Simulation summary

3C-GaP, at 1 gigapascals; HSE06@PBE; calculated smallest direct gap 2.897 eV; vs lab value: GaP (F-43m) at ambient pressure: smallest direct gap 2.9 eV (0 K)
rock-salt CaS (Fm-3m), (111)-plane biaxial strain: -0.8%; LDA (VWN); calculated smallest direct gap 2.860 eV; vs lab value: unstrained CaS (NaCl structure, Fm-3m): smallest direct gap 5.34 eV (2 K, at X)
MgB2C2 (P-3m1); HSE06; calculated smallest direct gap 3.982 eV
delafossite CuAlO2 (R-3m), -3% biaxial strain in the (0001) plane, other dimensions held; LDA; calculated smallest direct gap 2.462 eV
PbF2 (Fm-3m); GW (G0W0 from PBEsol); calculated smallest direct gap 6.580 eV; vs lab value: band gap 5.84 eV (298 K, reflectance)
InBN2 (P-4m2), -0.5% biaxial strain in the (001) plane; GW (G0W0 from PBEsol); calculated smallest direct gap 1.654 eV
rock-salt SrO, (111)-plane biaxial strain: +1%; PBEsol; calculated smallest direct gap 3.239 eV; vs lab value: unstrained SrO (NaCl type, Fm-3m): smallest direct gap 5.79 eV (single crystal, 2 K, direct gap at X point)
antiperovskite Sr3NSb, (111)-plane biaxial strain: +2.4%; HSE06; calculated smallest direct gap 0.931 eV; vs lab value: unstrained Sr3NSb (Pm-3m): band gap 1.15 eV (powder, diffuse reflectance)